Simulation summary

FeIn(AsO4)2 (space group I-4m2, #119), T = 600 K; r2SCAN+U; κ_ph 2.1 W/m-K; isotopically pure κ_ph 2.1 W/m-K; lattice thermal conductivity including grain-boundary scattering (100 nm grains) 2.0 W/m-K; phonon thermal diffusivity 0.64 mm²/s; isochoric heat capacity per unit volume 3.28 MJ/(m³ K); heat-capacity-weighted relative anharmonic linewidth (% of phonon frequency) 7.6
K2AgP (space group Cmcm, #63), p-type conduction; r2SCAN with spin–orbit coupling (remark: The undoped crystal's own electrons and holes change the coefficient by 10 μV/K or more up to 10¹⁸ per cm³ at 900 K, and the second set's often at heavier doping and lower temperature too. Those values hang on the gap, and on giving electrons and holes the same relaxation time. r2SCAN usually makes a gap too narrow. HSE06 gives these bands a gap of 1.83 eV); (PF/τ)_max (300 K) 13 ×10¹⁰ W/(m K² s); (PF/τ)_max (600 K) 23 ×10¹⁰ W/(m K² s); (PF/τ)_max (900 K) 30 ×10¹⁰ W/(m K² s)
YCuMgSe3 (space group P21/m), at 300 K; r2SCAN; third-order anharmonic force in classically sampled thermal configurations as a percent of the harmonic force 21; four-phonon percentage of the total scattering rate of heat-carrying phonons 9; percentage contribution of tunneling to thermal conductivity 14
FeSnWO6 (space group C2/c, #15); r2SCAN+U and HSE06; max. polar LO freq. 833 cm-1
orthorhombic SiP (space group Cmc21); r2SCAN+rVV10 and r2SCAN; frequency of the strongest Raman-active phonon 262 cm-1; area % of the strongest Raman peak 44; scattering efficiency of the strongest Raman-active phonon 3800 ×10⁻⁹ per cm per sr; total Raman scattering efficiency 8600 ×10⁻⁹ per cm per sr; mean ε_∞ 8.45
ZnGa2S4 (space group P-42m, #111); r2SCAN; max. polar LO freq. 392 cm-1
Se2F (space group P1), at 300 K; r2SCAN+rVV10; κ_ph 0.60 W/m-K; isotopically pure κ_ph 0.60 W/m-K; lattice thermal conductivity including grain-boundary scattering (100 nm grains) 0.55 W/m-K; phonon thermal diffusivity 0.35 mm²/s; isochoric heat capacity per unit volume 1.73 MJ/(m³ K); heat-capacity-weighted relative anharmonic linewidth (% of phonon frequency) 5.3
BaYAgSe3 (space group Cmcm, #63); r2SCAN+rVV10; square root of the a-axis mean-square displacement of Ag at 298 K 0.127 Å; root mean square displacement (RMSD) of Ag along the crystallographic b axis at 298 K 0.124 Å; √⟨u_c²⟩ of Ag at 298 K 0.115 Å; square root of the a-axis mean-square displacement of Ba at 298 K 0.094 Å; root mean square displacement (RMSD) of Ba along the crystallographic b axis at 298 K 0.105 Å; √⟨u_c²⟩ of Ba at 298 K 0.137 Å
Na2Ba6Nb2O9(PO4)2 (space group P-3m1, #164); r2SCAN; centre of the most intense infrared absorption band 196 cm-1; integrated IR intensity (strongest peak) 3918 km/mol; total IR intensity 22800 km/mol; max. polar LO freq. 1139 cm-1
Y2SiO5 (space group Pnma); r2SCAN; rate of change of the top mode's frequency with pressure 4.4 cm-1/GPa; Grüneisen constant of the highest-frequency vibration 0.71; minimum mode Grüneisen parameter for frequencies at or above 50 cm-1 -2.0; B 160 GPa; vs lab value: Y2SiO5 (C2/c): bulk modulus = 108 GPa (polycrystal, impulse excitation)
Cd2ZnTe2Se (space group Cmc21, #36); HSE06 with spin–orbit coupling; σ/τ at zero doping and T = 900 K 0.00029 ×10¹⁸ per Ω m s
MgZn2Se3 (space group Cc); r2SCAN (remark: signs depend on the cell's orientation); e11 component of the piezoelectric stress tensor 0.08 C/m2; e12 component of the piezoelectric stress tensor -0.08 C/m2; e13 component of the piezoelectric stress tensor 0.00 C/m2; e15 component of the piezoelectric stress tensor 0.05 C/m2; e24 component of the piezoelectric stress tensor 0.05 C/m2; e26 component of the piezoelectric stress tensor -0.07 C/m2
Na2W4O13 (space group C2/m, #12); r2SCAN with spin–orbit coupling; Seebeck coefficient at zero doping and T = 900 K -600 uV/K
HoPtBi (space group F-43m), electrons; HSE06; Seebeck coefficient α for a doping density of 1e+18/cm³ at 900 K 40 uV/K; Seebeck coefficient α for a doping density of 1e+19/cm³ at 900 K 9 uV/K; Seebeck coefficient α for a doping density of 1e+20/cm³ at 900 K -117 uV/K
LaS2 (space group Pnma); r2SCAN; average frequency weighted by the La partial VDOS 111 cm-1; average frequency weighted by the S partial VDOS 225 cm-1
Ca3Al2N4 (space group Pnna, #52), T = 300 K; r2SCAN; phonon frequency at 50% of cumulative κ_lat (grain size 100 nm) 105 cm-1; phonon frequency at 90% of cumulative κ_lat (grain size 100 nm) 457 cm-1